First-principles data

DFT (r2SCAN) gives neutral Geᵢ in SnGeSi₄ (P-3m1) (supercell of 36 atoms) a maximum change in position of a host atom of 1.339 angstrom.
DFT (r2SCAN) predicts that neutral V(Mn) in TiMnO₄ (P2/c) (relative to the pure elements, supercell of 24 atoms) (remark: not the ground state) has a formation energy of 10.98 eV.
DFT (r2SCAN) gives the (0 0 1) surface plane of MoNi₂ (Cmcm) (film thickness 4.2 Å) a surface energy γ of 2.34 J m-2.
DFT-PBEsol gives the (1 0 1) surface plane of PtAl₄Ge (P4/mmm) (film thickness 6.9 Å) a surface energy γ of 0.99 J m-2.
DFT (r2SCAN) predicts that P(S) in Pb₂CdS₂Se (I4/mmm) (doped with 10% phosphorus) has a unit-cell edge length a of 4.165 angstrom, a unit cell dimension c of 17.51 angstrom, an average bond length at the dopant site (6 nearest neighbors) of 2.879 angstrom and a per-atom volume change ΔV/V0 of -0.918 %.
GAM predicts that Zn(Cu) in ScCu₄Sn (F-43m) (1 out of 16) (remark: doubtful: it includes the strain energy of another functional's geometry) has a substitution energy E_sub of 0.25 eV.
DFT (LDA) predicts that the (11-20) surface plane of PtSeTe (P3m1) (film thickness 9.9 Å) has a D(E) averaged from about 0.2 eV below to about 0.2 eV above EF of 0.319 states/eV per atom.
When LuCrO4 (I41/amd) is measured, a = 7.027, c = 6.2 Å (diffraction). DFT (r2SCAN) gives zircon-type LuCrO₄ a unit-cell edge length a of 7.001 angstrom, a unit cell dimension c of 6.170 angstrom, a ρ_calc of 6.390 g/cm3, a ⟨dNN⟩ of 1.784 angstrom and a closest atom–atom distance of 1.692 angstrom.
PBEsol+DMFT predicts that Ti₃Pt₂NiGe₃ (Imm2) has a largest screened d-shell local moment in the paramagnetic phase of 0.037 Bohr magnetons and a largest equal-time local magnetic moment of any d shell of 1.593 Bohr magnetons.
PET-OMat-S (machine-learned potential) gives CsK3Hf4Te8 (R3m) a bulk elastic modulus of 32 GPa.
HSE03 predicts that neutral Ag(Au) (site 2 of 3) in Ba₂Au₄AgSi₃ (P-4m2) (supercell of 30 atoms) has a D(E) averaged from about 0.4 eV below to about 0.4 eV above EF of 0.354 states/eV per atom.
DFT-PBEsol gives the (1 0 1) surface plane of WMoPd₄ (P4/mmm) (film thickness 10.6 Å) a vacuum work function of 4.65 eV.
hybrid DFT (HSE06) gives Si(C) (site 4 of 4) in Ti₄Ta₃NbC₈ (P-1) (1 out of 16) (remark: doubtful: it includes the strain energy of another functional's geometry) a substitution energy E_sub of 3.73 eV.
DFT-PBEsol gives the (0 1 0) surface plane of ZnBi₂O₄ (C2/m) (film thickness 6.8 Å) a surface energy γ of 0.60 J m-2.
hybrid DFT (HSE06) predicts that neutral Fᵢ in MnPbTeO₆ (P312) (relative to the pure elements, supercell of 27 atoms) (remark: not the ground state; doubtful: it includes the strain energy of another functional's geometry) has a formation energy of 1.08 eV.
DSH predicts that Au(Se) (site 2 of 2) in GaSe (P-6m2) (1 out of 16) has a calculated electronic gap between occupied and empty levels of 0.000 eV.
hybrid DFT (HSE06) gives neutral Fe(Rh) in Fe₄RhPt (F-43m) (supercell of 24 atoms) a D(E) averaged from about 0.4 eV below to about 0.4 eV above EF of 0.452 states/eV per atom, a spin polarization near EF of -50.87 %, a net spin magnetic moment per cell of 53.72 Bohr magnetons and a largest on-site spin moment of 3.460 Bohr magnetons.
DFT-PBEsol gives neutral Sᵢ in Cd₂HgZnS₄ (I-4) (supercell of 32 atoms) a calculated max. energy gap near EF of 0.651 eV and a calculated electronic gap between occupied and empty levels of 0.651 eV.
DFT-PBEsol predicts that neutral Inᵢ in Au₂AgIn₂ (Pmmn) (relative to the pure elements, supercell of 30 atoms) has a formation energy of 0.52 eV.
HISS predicts that neutral V(Si) in CaRuFeSi₂ (I-4m2) (supercell of 25 atoms) has a spin polarization near EF of 4.72 %, a net spin magnetic moment per cell of 10.12 Bohr magnetons and a largest on-site spin moment of 3.029 Bohr magnetons.
SCAN+rVV10 predicts that neutral V(Ti) (site 2 of 2) in WTi₂IrO₈ (Cmm2) (relative to the pure elements, supercell of 24 atoms) (remark: doubtful: it includes the strain energy of another functional's geometry) has a formation energy of 8.76 eV.
MACE-MPA-0 (machine-learned potential) predicts that La₂Pd₂Te (P4/mbm) has a bulk elastic modulus of 57 GPa.
DFT-PBEsol predicts that the (10-11) surface of Mn3Ge2 (R-3m) (12.6 Å film) (remark: doubtful: the cells may be in different spin or electronic states, so their differences needn't come from the stated change) has a D(E) averaged from about 0.2 eV below to about 0.2 eV above EF of 0.786 states/eV per atom, a spin polarization near EF of 3.02 % and a largest on-site spin moment of 2.158 Bohr magnetons.
DFT-PBEsol predicts that CsKNa₂Te₂ (P2₁/m) has a formation energy from the elements of -0.99 eV/atom.